Calculated properties

PET-OMAD-S (machine-learned potential) run on PbGeP2 (I-42d) (remark: without LO-TO splitting) finished: highest Γ-point phonon frequency = 369 1/cm
PET-OMAD-S+D3(BJ) (machine-learned potential) run on CdCN2 (I-42d, tetragonal), ε_biax = +0.75% in the (100) plane (remark: without LO-TO splitting) finished: highest Γ-point phonon frequency = 2075 1/cm
MACE-MPA-0 (machine-learned potential) run on HfTiInN (P-3m1, trigonal) (remark: without LO-TO splitting) finished: highest Γ-point phonon frequency = 470 1/cm
MACE-MPA-0 (machine-learned potential) run on Li2CdSnBr6 (R3), -0.75% biaxial strain in the (10-10) plane (remark: without LO-TO splitting) finished: highest Γ-point phonon frequency = 222 1/cm
PET-OMAD-S (machine-learned potential) run on CMo2 (P-3m1, trigonal), ε_biax = +0.75% in the (10-10) plane (remark: without LO-TO splitting) finished: highest Γ-point phonon frequency = 638 1/cm
r2SCAN meta-GGA run on Zn2Cd3SeS4 (Cm, monoclinic) (remark: without LO-TO splitting) finished: highest Γ-point phonon frequency = 313 1/cm
DFT (PBEsol) run on Ga2Se2Te (I41md), +4.5% biaxial strain in the (100) plane, other dimensions held (remark: without LO-TO splitting) finished: highest Γ-point phonon frequency = 272 1/cm
r2SCAN+D3(BJ) run on La3LuO6 (P3m1) (remark: without LO-TO splitting) finished: highest Γ-point phonon frequency = 556 1/cm
MACE-MPA-0 (machine-learned potential) run on SrGeN2O8 (C2/m, monoclinic) (remark: without LO-TO splitting) finished: highest Γ-point phonon frequency = 1137 1/cm
DFT-LDA run on Cu3AgCl4 (I-42m, tetragonal), ε_biax = +0.8% in the (001) plane (remark: without LO-TO splitting) finished: highest Γ-point phonon frequency = 265 1/cm
r2SCAN meta-GGA run on HfTaN (P3m1, trigonal) (remark: without LO-TO splitting) finished: highest Γ-point phonon frequency = 531 1/cm
PET-OMat-S (machine-learned potential) run on Pb6S3SeTe2 (C2/m, monoclinic), shear strain of +5.4% between the [010] and [100] directions (remark: without LO-TO splitting) finished: highest Γ-point phonon frequency = 190 1/cm
HSE06 hybrid DFT run on InGa2AlAs4 (Pmm2, orthorhombic), ε_biax = +1.6% in the (100) plane (remark: without LO-TO splitting) finished: highest Γ-point phonon frequency = 368 1/cm
r2SCAN meta-GGA run on Ag6AsPS8 (Pm, monoclinic), -1.6% [100] uniaxial strain (remark: without LO-TO splitting) finished: highest Γ-point phonon frequency = 515 1/cm
BLYP run on Ti2Al (P-62m, hexagonal) (remark: without LO-TO splitting) finished: highest Γ-point phonon frequency = 355 1/cm
PET-MAD-S 1.6 (machine-learned potential) run on SiGe (P63mc, hexagonal) (remark: without LO-TO splitting) finished: highest Γ-point phonon frequency = 412 1/cm; vs lab value: Si0.5Ge0.5 (diamond-type random alloy, Fd-3m): highest zone-centre phonon 490 cm⁻¹ (film, 300 K, Raman scattering)
r2SCAN meta-GGA run on Nb5Ir (Cmmm, orthorhombic), lattice fixed to that of V5Ir (remark: without LO-TO splitting) finished: highest Γ-point phonon frequency = 361 1/cm
DFT (PBEsol) run on MgHgS2 (R3m, rhombohedral), pressurized to 3 GPa (remark: without LO-TO splitting) finished: highest Γ-point phonon frequency = 360 1/cm
r2SCAN meta-GGA run on Mo2CrMn3 (R-3m), +0.5% biaxial strain in the (0001) plane (remark: without LO-TO splitting) finished: highest Γ-point phonon frequency = 334 1/cm
HSEsol run on D022 VNi3 (I4/mmm) (remark: without LO-TO splitting) finished: highest Γ-point phonon frequency = 296 1/cm
PET-OMAD-S (machine-learned potential) run on Zr2Si2TeSe (P4mm, tetragonal), ε_biax = -2% in the (110) plane (remark: without LO-TO splitting) finished: highest Γ-point phonon frequency = 349 1/cm
r2SCAN meta-GGA run on KClF6 (R-3, rhombohedral), +2.25% [11-20] uniaxial strain (remark: without LO-TO splitting) finished: highest Γ-point phonon frequency = 574 1/cm
DFT (PBEsol) run on Hf2SnTiO8 (Cmm2, orthorhombic) (remark: without LO-TO splitting) finished: highest Γ-point phonon frequency = 778 1/cm
HSE06+D3(BJ) run on ZrTe2 (R-3m, rhombohedral), pressurized to 1.5 GPa (remark: without LO-TO splitting) finished: highest Γ-point phonon frequency = 242 1/cm
DFT (PBEsol) run on Ru5Al2 (R-3m, rhombohedral), lattice fixed to that of Fe5Al2 (remark: without LO-TO splitting) finished: highest Γ-point phonon frequency = 438 1/cm
DFT (PBEsol) run on Ba2SnPbO6 (C2/m), +2% uniaxial strain along [100] (remark: without LO-TO splitting) finished: highest Γ-point phonon frequency = 650 1/cm
DFT (PBEsol) run on SnHfO3 (R3m, rhombohedral), ε_biax = -1.5% in the (0001) plane (remark: without LO-TO splitting) finished: highest Γ-point phonon frequency = 627 1/cm
PET-OMAD-S (machine-learned potential) run on MgNbPd6 (P4/mmm, tetragonal) (remark: without LO-TO splitting) finished: highest Γ-point phonon frequency = 256 1/cm
r2SCAN+D3(BJ) run on SbNS2Cl6 (Immm, orthorhombic), pressurized to 2 GPa (remark: without LO-TO splitting) finished: highest Γ-point phonon frequency = 1557 1/cm
r2SCAN meta-GGA run on BeZnGeSiAs4 (I-4, tetragonal) (remark: without LO-TO splitting) finished: highest Γ-point phonon frequency = 504 1/cm
r2SCAN meta-GGA run on SrBaAgBi (F-43m, cubic) (remark: without LO-TO splitting) finished: highest Γ-point phonon frequency = 98 1/cm
DFT (PBEsol) run on CdY2SiO6 (R-3), on the lattice of CdLa2SiO6 (remark: without LO-TO splitting) finished: highest Γ-point phonon frequency = 671 1/cm